First-principles data

Ti$_2$CN [R$\bar{3}$m, #166], Mo substitutional on Ti (MoTi), 25% Mo-doped; AM05; density of states within about 0.4 eV of the Fermi energy: 0.353 states/eV per atom
FeB-type TiB(010) slab, 7.6 Å thick film; DFT (PBE); density of states within about 0.2 eV of the Fermi energy: 0.627 states/eV per atom
wurtzite CdS, Ga substitutional on Cd (GaCd), 1 of 18 replaced; DFT (r2SCAN); ΔE$_{sub}$: 1.11 eV
SnSi$_3$O$_8$ [Cmmm, #65], neutral missing O atom (VO) (next to 2 Si and 1 Sn), 24 atoms per supercell, pure elements as reference; rSCAN (remark: doubtful: it includes the strain energy of another functional's geometry); E$_f$: 5.21 eV
WMoSe$_4$ [Pmma, #51], isolated sheet, 1-layer-thick film; HSE06@PBE; calculated direct gap E$_g$,dir: 2.019 eV; vs measured: bulk WMoSe4 (alloy, P63/mmc): smallest direct gap = 1.6 eV (80 K, reflectance)
hexagonal Ag$_2$O(11$\bar{2}$0) slab, 7.7 Å thick film; DFT (r2SCAN); density of states within about 0.2 eV of the Fermi energy: 0.804 states/eV per atom
In$_3$Se$_2$S [Cm, #8]; r²SCAN+D3(BJ); unit-cell edge length a: 20.63 Å; b lattice parameter: 3.973 Å; unit cell dimension c: 8.655 Å; ρ: 5.190 g/cm3; average distance from each atom to its closest neighbor: 2.593 Å; conventional unit cell angle β: 105.4 °
wurtzite AlAs [P6$_3$mc, #186], neutral Al interstitial (Al$_{i}$), 48-atom cell, As-rich growth conditions; DFT (PBEsol) (remark: doubtful: it includes the strain energy of another functional's geometry); E$_f$: 3.77 eV